DFT results

[DFT-LDA] WNi2Al (Fm-3m), on the lattice of TiNi2Al: computed bandgap = 0.00 eV
[GGA-PBEsol] θ-TaN (P-6m2, hexagonal), +0.5% (0001) biaxial strain (remark: without LO-TO splitting): maximum zone-center phonon frequency (no LO-TO splitting) = 549 cm^-1
[GGA-PBEsol] ordered Zr0.5Ti0.5Se2 (I-4m2, tetragonal), +3% uniaxial deformation along [100], cell otherwise fixed: strain energy = 10.46 meV/atom, uniaxial tensile stress (negative in compression) = 4.650 GPa
[GGA-PBE] Mg3Cu3P4 (P-43m, cubic): ΔEf = -0.21 eV/atom
[r²SCAN] Nb3Ta3PtAl (R3, rhombohedral), (0001)-plane biaxial strain: +2.25%, cell clamped out of plane: computed bandgap = 0.00 eV
[GGA-PBE] ordered ZnS0.5Se0.5 (P-4m2, tetragonal): computed bandgap = 1.67 eV
[GGA-PBEsol] VHfZrNbO8 (I-4, tetragonal), pressure: 6 GPa: mean atomic volume = 10.3 Å^3/atom
[r²SCAN] Ca2AlNbO6 (P4/mmm, tetragonal), lattice parameters set to Sr2AlNbO6 values: computed bandgap = 1.43 eV
[PBE+D3] Sb2Te (P4/nmm): mean atomic volume = 30.4 Å^3/atom
[vdW-DF-cx] RbSr3AsSe2 (P4/mmm): DOS within ~0.2 eV of EF = 0.195 states/eV per atom, G_VRH = 18.18 GPa, Young's modulus (Voigt–Reuss–Hill average) = 46.33 GPa, C11 = 79.73 GPa, C12 = 5.41 GPa, C13 = 9.38 GPa
[PET-MAD-S 1.6 (machine-learned potential)] zinc-blende GaSb (F-43m): Vickers hardness (empirical model) = 4.307 GPa, isotropic aggregate VP = 3.970 km s⁻¹, polycrystalline shear wave velocity = 2.278 km s⁻¹, θD^el = 245.4 K [experimental value: Knoop hardness 4.41 GPa, longitudinal speed of sound 4.3 km/s, transverse speed of sound 2.52 km/s, Debye temperature 266 K (referred to 0 K)]
[GGA-PBEsol] ordered Ba0.25Sr0.75F2 (R-3m, rhombohedral), +0.5% (0001) biaxial strain: mean atomic volume = 17.0 Å^3/atom
[r²SCAN] Si4GeCSn2 (Cm, monoclinic), +0.75% (001) biaxial strain: distance from carbon to the furthest atom in its first coordination sphere = 1.969 Å, lattice strain perpendicular to the (001) planes = -0.528 %
[PET-OMAD-S (machine-learned potential)] Ti2NbMoSi4 (Pmm2, orthorhombic): min. optical phonon freq. at Γ (imag. as negative) = 127.2 cm^-1
[GGA-PBE] ordered Zn0.5Cd0.5Te (P-4m2, tetragonal): ΔEf = -0.45 eV/atom
[r²SCAN] LuPtSn2 (P4/mmm, tetragonal): DOS within ~0.2 eV of EF = 0.429 states/eV per atom, mean magnitude of the group velocity on the Fermi surface = 7.476 10⁵ m/s
[RPBE] InSc2BN4 (Cm), +1.5% biaxial strain in the (010) plane, other dimensions held (remark: doubtful: this method may have relaxed the cell to another structure than the given one): me* = 0.35 m₀
[GGA-PBE] Ba6GeN2Te (P-6m2, hexagonal), +0.5% (0001) biaxial strain: lattice parameter a = 7.661 Å, c lattice constant = 6.731 Å, D_calc = 5.107 g cm⁻³, mean nearest-neighbour distance = 2.929 Å, shortest bond length from N to its first coordination sphere = 2.695 Å, distance from nitrogen to the furthest atom in its first coordination sphere = 2.716 Å
[GGA-PBEsol] LuVHg (I4mm, tetragonal) (remark: not the ground state): mean atomic volume = 20.4 Å^3/atom
[r²SCAN] tetragonal CsO2, -3.6% (001) biaxial strain (remark: without LO-TO splitting): maximum zone-center phonon frequency (no LO-TO splitting) = 1190 cm^-1 [experimental value: unstrained CsO2 (I4/mmm): highest zone-centre phonon 1137 cm⁻¹ (300 K, Raman)]
[WC] ordered CuAl0.5Ga0.5O2 (P-3m1, trigonal), -1% (0001) biaxial strain (remark: doubtful): hole effective mass (harmonic mean over directions) = 3.577 m₀
[BLYP] Li3AlAs2Mo2O14 (P-1), -2.4% uniaxial strain along [001]: computed bandgap = 2.83 eV
[DFT-LDA] SnPtTe4 (P2/m), -3% biaxial strain in the (010) plane (remark: doubtful): DOS within ~0.2 eV of EF = 0.392 states/eV per atom
[r²SCAN] ScAlO3 (Cm), -1.6% uniaxial strain along [100]: mean atomic volume = 10.7 Å^3/atom [experimental value: unstrained ScAlO3 (Pnma): volume 9.30 Å³/atom (283 K, diffraction)]